Crystal  Symmetry  System  Method  Remark  Highest zone-center phonon [cm⁻¹]  experiment
MgHfZnGa  Pmmm  +2.25% biaxial strain in the (010) plane, other dimensions held  r²SCAN  without LO-TO splitting  280  -
rhombohedral BiCdSbTe  R3m, #160  on the lattice of CdInSbTe  r²SCAN  without LO-TO splitting  179  -
MgPb3O4  P-43m  -  r²SCAN  without LO-TO splitting  454  -
tetragonal CuMoV2  P4/nmm, #129  -  PBEsol  without LO-TO splitting  302  -
hexagonal Co4NiPt  P6/mmm, #191  at 12 GPa  PET-OMat-S (machine-learned potential)  without LO-TO splitting  314  -
tetragonal Al2GaInP4  P-42m, #111  +2.4% uniaxial strain along [001]  r²SCAN  without LO-TO splitting  419  -
trigonal As2Li2PbSr  P-3m1, #164  -  SevenNet-l3i5 (machine-learned potential)  without LO-TO splitting  310  -
orthorhombic CdCu4O6Sr  Pmm2, #25  +3.6% biaxial strain in the (001) plane  PBEsol  without LO-TO splitting  603  -
cubic CMn3Zn  Pm-3m, #221  +2.4% biaxial strain in the (110) plane, other dimensions held  r²SCAN  without LO-TO splitting  640  -
orthorhombic In6NP5  C222, #21  -  PBEsol  without LO-TO splitting  454  -
AuInSn2  P4/mmm  -  HSE06  without LO-TO splitting  106  -
cubic AgBiBr6Cs2  Fm-3m, #225  at 6 GPa  PBEsol  without LO-TO splitting  230  AgBiBr6Cs2 (Fm-3m) at ambient pressure: highest zone-centre phonon = 177.3 cm⁻¹ (single crystal, multi-wavelength Raman spectroscopy)
tetragonal GeTeZr  P4/nmm, #129  -  MACE-MPA-0 (machine-learned potential)  without LO-TO splitting  203  -
tetragonal BaCd3Zn  I4mm, #107  on the lattice of BaZnIn3  PET-OMat-S (machine-learned potential)  without LO-TO splitting  135  -
monoclinic Cu2GeS3  Cc, #9  +0.8% uniaxial strain along [001]  PBEsol  without LO-TO splitting  387  -
rhombohedral Lu2Ni3Ru  R-3m, #166  -3.6% biaxial strain in the (10-10) plane, other dimensions held  PBEsol  without LO-TO splitting  353  -
YGe3  Cmcm  +1.6% biaxial strain in the (010) plane  PBEsol  without LO-TO splitting  252  -
RbCl2  I4/mmm  -  PET-OMAD-S (machine-learned potential)  without LO-TO splitting  360  -
orthorhombic MoSi2Ti3  Fmm2, #42  +1% uniaxial strain along [010]  PBEsol  without LO-TO splitting  467  -
tetragonal CuPt2W  P4/mmm, #123  -  EAM (force field)  without LO-TO splitting  200  -
NaCaLuF6  P3  -  SevenNet-0 (machine-learned potential)  without LO-TO splitting  418  -
Zr5TiSn2  I4/mmm  +1.5% shear strain between [001] and [110]  r²SCAN  without LO-TO splitting  206  -
trigonal ordered AlP0.5As0.5  P3m1, #156  -  r²SCAN  without LO-TO splitting  418  -
rhombohedral BiCa3H3Sb2Zn3  R3, #146  -  r²SCAN  without LO-TO splitting  1381  -
monoclinic Sc3Se2Te2  C2/m, #12  -  r²SCAN  without LO-TO splitting  259  -
CrB-type CoY  -  -  MACE-MPA-0 (machine-learned potential)  without LO-TO splitting  238  -
Mg3Hf4Zr2  P-1  at 2 GPa  PBEsol  without LO-TO splitting  256  -
tetragonal LiTe2Y  I41/amd, #141  -  HSE06  without LO-TO splitting  164  -
hexagonal BiSbSc2  P63/mmc, #194  +0.5% biaxial strain in the (0001) plane  SevenNet-l3i5 (machine-learned potential)  without LO-TO splitting  200  -
rhombohedral AgI6InNaY  R3, #146  +2% biaxial strain in the (0001) plane  r²SCAN  without LO-TO splitting  153  -
monoclinic ordered Ge0.25Si0.75  C2/m, #12  -  GFN1-xTB (tight binding)  without LO-TO splitting  441  Ge0.25Si0.75 (diamond-type random alloy, Fd-3m): highest zone-centre phonon = 502 cm⁻¹ (film, 300 K, Raman scattering)
MgZnCdBeSe4  I-4  -  r²SCAN  without LO-TO splitting  463  -